Ca₆AgIn₅ (No. 10); r2SCAN; cell volume per atom: 27.8 Å³ per atom
Ca7Au3 (P63mc); r2SCAN; cell volume per atom: 31.2 Å³ per atom [measured: Ca7Au3 (Pbca): volume = 31.17 Å³/atom (diffraction)]
Ra₂SrCl₆ (No. 71); r²SCAN+rVV10; cell volume per atom: 32.5 Å³ per atom
Na3BiCl6 (R-3); r²SCAN+rVV10; cell volume per atom: 26.7 Å³ per atom
ScZr3Rh4 (Pmmm); r2SCAN; cell volume per atom: 17.4 Å³ per atom
Sc3Cu2Zn4 (C2/m); r2SCAN; cell volume per atom: 16.4 Å³ per atom
RbCuS (No. 62); r²SCAN+rVV10; cell volume per atom: 31.8 Å³ per atom
IrAgZn₂ (No. 123); r2SCAN; cell volume per atom: 14.3 Å³ per atom